Computed values

compound, symmetry, case, functional, result, experiment
AgCuCl2, No. 156, 2 GPa, PBE+D4, calculated band gap E_g 0.3 eV, -
Zn7S4Se3, No. 160, -, r²SCAN, calculated minimum direct energy gap 2.009 eV, -
YScAl2O6, P-3m1, -, GGA-PBE, calculated minimum direct energy gap 4.122 eV, -
ordered GeS0.75Se1.25, No. 5, "(001) biaxial strain, ε = -1%", PBE0@PBE, calculated band gap E_g 3.4 eV, -
hexagonal close-packed palladium, -, -, GGA-PBEsol, elastic stiffness coefficient c13 146.0 GPa; elastic stiffness coefficient c33 301.5 GPa; elastic stiffness coefficient c44 32.48 GPa, -
Na2FCl, No. 123, -, HSE06@PBE, calculated minimum direct energy gap 7.142 eV, -
MnZnTe2, No. 115, "(001) biaxial strain, ε = +1.5%", GGA-PBEsol, directionally averaged hole effective mass (harmonic mean) 0.818 m_0; largest atomic spin magnetic moment 4.021 Bohr magnetons; strain energy 1.728 meV atom⁻¹; mean in-plane stress σ_∥ (positive = tensile) 0.653 GPa, -
wurtzite boron phosphide, -, -, PET-OMAD-S (machine-learned potential), B_0 162 GPa, "BP (cubic zinc-blende, F-43m): bulk modulus = 179 GPa (single crystal, 300 K, single-crystal synchrotron XRD in diamond anvil cell)"
ordered Sn0.625Si0.375, No. 160, -, GFN1-xTB (tight binding), elastic stiffness coefficient c44 17.18 GPa, -
AgAlMo2O8, P2, -1.5% biaxial strain in the (001) plane, GGA-PBE, largest Ag–ligand distance in the first coordination shell 2.342 angstrom; strain along the (001) plane normal 1.224 %, -
HfW2TiO8, Pm, at 8 GPa, rSCAN, D(E) averaged from about 0.4 eV below to about 0.4 eV above E_F 0.358 states/eV per atom, -
Hf3CN2, No. 164, -, optB88-vdW, D(E) averaged from about 0.2 eV below to about 0.2 eV above E_F 0.258 states/eV per atom, -
Si7C6Ge, Cm, at 4 GPa, r²SCAN, atomic volume 12 A^3/atom, -
zinc blende ZnS, No. 216, -, GGA-PBE, cell parameter a 5.445 angstrom; ρ_calc 4.009 g/cm^3; nearest-neighbor distance averaged over all atoms 2.358 angstrom; shortest center-to-vertex distance in the S coordination polyhedron 2.358 angstrom; largest S–ligand distance in the first coordination shell 2.358 angstrom, "a = 5.42 Å (zinc blende, 300 K), density = 4.09 g/cm³ (α, cubic, 293 K)"
TlAlSb2, No. 115, -, DFT-LDA, formation energy from the elements 0.0 eV per atom, -
Ni3Sn2Bi2, No. 8, "ε_[100] = +2%, uniaxial", GGA-PBE, atomic volume 21 A^3/atom, -